crystal  space group  theory  remark  formation energy [eV per atom]  measured
AlCu2  P-3m1  DFT-LDA  doubtful: it includes the strain energy of another functional's geometry  -0.21  AlCu2 (phase not stated): formation enthalpy = -16.5 kcal/mol (298 K)
SrAg2Au2  I4/mmm  DFT (PBEsol)  -  -0.34  -
Al2Cu3Mo  P4/mmm  BEEF-vdW  -  -0.04  -
ordered Ga0.25Al0.75P0.75Sb0.25  Pmm2  HSE06 hybrid DFT  doubtful: it includes the strain energy of another functional's geometry  -0.52  -
Hf3GeSn2  P3m1  DFT-LDA  -  0.02  -
antimony telluride  P21/m  DFT-LDA  -  -0.06  Sb2Te3 (R-3m): formation enthalpy = -59.05 kJ/mol, or -0.1224 eV/atom (powder, 298 K, EMF with glycerol electrolyte)
ordered LiMg0.5Zn0.5Bi  P-4m2  DFT-LDA  -  -0.33  -
CuPtTi  P4/nmm  SG4  -  -0.57  -
Zn3RuLa2  R-3m  DFT-LDA  -  -0.26  -
LiPtH  P4/mmm  PET-OMat-S (machine-learned potential)  -  -0.44  -
ordered HgS0.25Se0.25Te0.5  P3m1  PET-MAD-S 1.6 (machine-learned potential)  -  -0.20  -
HgAg2SiTe4  I-42m  r2SCAN meta-GGA  -  -0.14  -
Na2MgSiSe4  I-42m  RPA@r2SCAN  -  -1.15  -
Ag2SbAlTe4  I-4  BEEF-vdW  -  -0.15  -
WTiSiC3  P3m1  vdW-DF2  -  -0.02  -
AgPdRhHf  Pmmm  PET-MAD-S 1.6 (machine-learned potential)  -  -0.58  -
ordered Lu2P0.5As0.5Bi  P2/m  HSE06 hybrid DFT  -  -1.29  -
ordered CsYS1.5Te0.5  P3m1  r2SCAN meta-GGA  -  -2.02  -
GaPt3Ti2  P4/mmm  rVV10  -  -0.74  -
Ti2NbW3N6  R3  MS-PBEl  doubtful: it includes the strain energy of another functional's geometry  -0.68  -
ZnBeS2  Cm  r2SCAN+D3(BJ)-ATM  doubtful: it includes the strain energy of another functional's geometry  -1.13  -
AlZnCa2  Cmcm  r2SCAN meta-GGA  -  -0.26  -
SrHfO3  R-3c  TPSS  -  -3.46  SrHfO3 (Pnma): formation enthalpy = -426.26 kcal/mol (298 K)
Al3Co3VNb2Li3  Imm2  optPBE-vdW  -  -0.33  -
ordered Mg0.5Zn0.5S0.75Se0.25  Cmm2  HSE06 hybrid DFT  -  -1.22  -
LaCaNaBr6  P3  SCAN  doubtful: it includes the strain energy of another functional's geometry  -2.29  -
NbK2AsO6  Fm-3m  DFT-LDA  doubtful: it includes the strain energy of another functional's geometry  -2.30  -
Nb2AlLuO8  Cm  r2SCAN+D3(BJ)  doubtful: it includes the strain energy of another functional's geometry  -3.15  -
ZnBa4O5  I4  r2SCAN meta-GGA  -  -2.39  -
TlZnCsF4  I4mm  WC  -  -2.26  -
Ni2ZrSi2  I4/mmm  RPA@r2SCAN  -  -0.74  -
ordered LiAlSi0.75Ge0.25  P-43m  PET-OMAD-S (machine-learned potential)  -  -0.23  -